Formula & Space group & System & Theory & Remark & Result & measured \\
\hline
MgSnAs2 & Cm & - & PBEsol & doubtful: it relaxed to a cell whose proportions differ from the given one's by over 8% & formation energy -0.2 eV/atom & - \\
CuBaPS$_4$ & I$\bar{4}$, No. 82 & (001)-plane biaxial strain: +3% & r2SCAN & - & strain-induced change in total energy 5.631 meV atom⁻¹; average in-plane stress (tensile positive) 1.242 GPa & - \\
Ag$_3$Co$_4$ & I4/mmm, No. 139 & - & PBEsol & - & calculated density 10.04 g/cc; average nearest-neighbor distance 2.492 Å; lattice constant a 2.707 Å; c lattice constant 25.23 Å; average nearest-neighbor distance at the 12-coordinate Co site 2.589 Å & - \\
Ti$_5$C$_4$O & R$\bar{3}$m, No. 166 & - & r2SCAN & - & formation energy -1.4 eV/atom & - \\
PbCuSiP$_3$ & Cm, No. 8 & - & PBEsol & - & density of states within about 0.4 eV of the Fermi energy 0.221 states/eV per atom & - \\
Al$_3$In$_5$Ba$_2$ & P$\bar{4}$m2, No. 115 & under 1.5 GPa & r2SCAN & doubtful & density of states within about 0.2 eV of the Fermi energy 0.248 states/eV per atom & - \\
Pd2TeSeS2 & P1 & +1% biaxial strain in the (001) plane & r2SCAN & - & strain-induced change in total energy 2.112 meV atom⁻¹; average in-plane stress (tensile positive) 1.466 GPa & - \\
YGeTaO$_6$ & P312, No. 149 & (0001)-plane biaxial strain: -1% & LDA & doubtful & orientationally averaged effective hole mass (harmonic average) 2.205 m₀ & - \\
BiCo$_2$AsS$_2$ & P2$_1$, No. 4 & - & PBEsol & - & V/N 15 A^3/atom & - \\
Fe$_2$SrBa$_3$Se$_9$ & P3m1, No. 156 & under 3 GPa & PBEsol & not the ground state & calculated band gap 0.0 eV & - \\
NaKRbSb & P6$_3$mc, No. 186 & - & PET-MAD-S 1.6+D3(BJ) (machine-learned potential) & - & formation energy -0.6 eV/atom & - \\
In$_3$AuPt$_2$Gd$_3$ & P$\bar{6}$2m, No. 189 & in the unit cell of La$_3$Pt$_2$AuIn$_3$ & SevenNet-l3i5 (machine-learned potential) & - & VRH shear modulus G 15.27 GPa; Young's modulus (Voigt–Reuss–Hill average) 42.14 GPa; second-order elastic constant C$_{11}$ 83.81 GPa; second-order elastic constant C$_{12}$ 57.85 GPa; second-order elastic constant C$_{13}$ 47.50 GPa; second-order elastic constant C$_{33}$ 63.71 GPa & - \\
copper germanide & I4/mmm, No. 139 & - & vdW-DF-cx & - & calculated band gap 0.0 eV & - \\
PdPt4Ni3 & I4/mmm & +1% biaxial strain in the (110) plane & r2SCAN & - & calculated band gap 0.0 eV & - \\
Ta$_2$RhIrBa$_2$F$_2$ & P$\bar{4}$m2, No. 115 & - & PET-MAD-S 1.6 (machine-learned potential) & - & lowest ω$_{opt}$(Γ) (< 0 if imaginary) -114.3 cm-1 & - \\
copper zinc silicon sulfide & Pc, No. 7 & - & PET-OMat-S (machine-learned potential) & - & V/N 18 A^3/atom & Cu2ZnSiS4 (Pmn21): volume 18.26 Å³/atom (296 K, diffraction) \\
Na2Ni2TeO6 & C2/m & - & PBE+U & - & V/N 12 A^3/atom & - \\
C$_4$H$_5$BrN$_2$O & P$\bar{1}$, No. 2 & under 3 GPa & PET-MAD-S 1.6+D3(BJ) (machine-learned potential) & - & lowest ω$_{opt}$(Γ) (< 0 if imaginary) 55.31 cm-1 & - \\
C6H8Cl2N2Pd & P2/c & +2% biaxial strain in the (010) plane & r2SCAN+rVV10 & doubtful & orientationally averaged effective hole mass (harmonic average) 1.207 m₀ & - \\
Co$_6$CrW & Pmm2, No. 25 & - & PET-OMat-S (machine-learned potential) & - & elastic-constant Debye temperature T$_D$ 499.1 K & - \\
HgCu$_2$Sc$_3$ & P4/mmm, No. 123 & - & PET-OMAD-S (machine-learned potential) & - & second-order elastic constant C$_{44}$ 53.10 GPa; Poisson's ratio (Voigt–Reuss–Hill average) 0.304; longitudinal acoustic velocity (polycrystalline average) 4.406 km/s; v$_t$ (polycrystal) 2.338 km/s; elastic-constant Debye temperature T$_D$ 297.0 K & - \\
InAuAg$_2$ & P4/mmm, No. 123 & - & PBEsol & without LO-TO splitting & highest optical phonon frequency at Γ 164 cm-1 & - \\
C32H34N2O2S2 & P-1 & at 3 GPa & r2SCAN+rVV10 & - & V/N 8 A^3/atom & C32H34N2O2S2 (P-1) at ambient pressure: volume 9.44 Å³/atom (173 K, diffraction) \\
molybdenum phosphide & P6$_3$/mmc, No. 194 & (0001)-plane biaxial strain: -2% & r2SCAN & - & lattice constant a 3.165 Å; c lattice constant 6.490 Å; calculated density 7.486 g/cc; average nearest-neighbor distance 2.444 Å; shortest Mo–neighbor distance in the first coordination shell 2.444 Å; d$_{max}$ from Mo to its first coordination shell 2.444 Å & unstrained MoP (hexagonal, P-6m2): density 7.34 g/cm³ (298 K) \\